Computed values

Within r²SCAN+D3(BJ), CNH6F in R3m ((0001) biaxial strain, ε = +1.5%) is found to have a calculated min. direct gap of 7.147 eV. Ba2GeO4 in I4/mmm (-1% [001] uniaxial strain) was studied in HSE06 hybrid DFT, where its calculated min. direct gap equals 4.686 eV, its strain energy per atom equals 0.595 meV/atom and its axial stress under uniaxial loading (tensile positive) equals -1.317 GPa. KCdP in P-6m2 was studied in HSE03, where its calculated min. direct gap equals 0.842 eV. Al4BAs5 in R3m was studied in DD-r²SCANH, where its calculated min. direct gap equals 1.168 eV. Within HSE06 hybrid DFT, RbLi2CuSe2 in I4mm is found to have a calculated min. direct gap of 3.789 eV and a median ħω of optical transitions of 6.638 eV. Within rSCAN, In2AlP2As in I-4m2 ((001) biaxial strain, ε = +1.6%) is found to have a calculated min. direct gap of 1.286 eV. Within DD-RSH-CAM, InSnS3 in P-31m is found to have a calculated min. direct gap of 2.073 eV. TiSnPtS6 in P3m1 (with the lattice vectors of TiSnPtSe6) was studied in DFT-LDA, where its calculated min. direct gap equals 0.364 eV. Within HISS, MgGaAlSeS2Te in P1 is found to have a calculated min. direct gap of 3.491 eV. Within HSE06 hybrid DFT, Ta2O5 in Cmmm (started as P2/m) is found to have a calculated min. direct gap of 4.288 eV and a ΔE relative to Cmmm of 0.00 meV/atom. Experimentally, Ta2O5 (Amm2) has a band gap of 4.0 eV (powder, diffuse reflectance). Sc2InYN4 in P4mm was studied in HSE06 hybrid DFT, where its calculated min. direct gap equals 1.415 eV. Within HSE06 hybrid DFT, Cs3RbAuI2Cl in Pm is found to have a calculated min. direct gap of 4.070 eV. Within revM06, ZnGeS2 in P3m1 is found to have a calculated min. direct gap of 3.520 eV. Within HSE06 hybrid DFT, Li4CaBi2 in R-3m is found to have a calculated min. direct gap of 1.573 eV. Within r2SCAN meta-GGA, Al3GaP2As2 in Pmm2 is found to have a calculated min. direct gap of 1.782 eV. Within HSE06 hybrid DFT, CaZnO2 in P-4m2 is found to have a calculated min. direct gap of 3.483 eV.